crystal & symmetry & case & lab value & theory & remark & result \\
\hline
chalcopyrite magnesium silicon nitride & #122 & +2% uniaxial strain along [110] & unstrained MgSiN2 (wurtzite-derived orthorhombic, Pna21): highest zone-centre phonon 1026 cm⁻¹ (powder, Raman) & PET-OMAD-S+D3(BJ) (machine-learned potential) & without LO-TO splitting & highest phonon wavenumber at q = 0 (without LO–TO splitting) 871 cm^-1 \\
CaF2-type nickel disilicide & - & +2.4% uniaxial strain along [001] & - & DFT (PBE) & - & minimum optical phonon frequency ω_min at the Γ point (imaginary modes negative) 289.4 cm^-1 \\
rocksalt strontium monotelluride & - & - & smallest direct gap 3.6 eV (optical spectroscopy) & GW (G₀W₀@PBE) & - & theoretical minimum direct band gap 3.542 eV \\
FeNiSi2 & P21 & -4.5% biaxial strain in the (001) plane, other dimensions held & - & DFT-LDA & - & strain energy E_s 86.50 meV/atom; mean in-plane stress (negative in compression) -32.96 GPa \\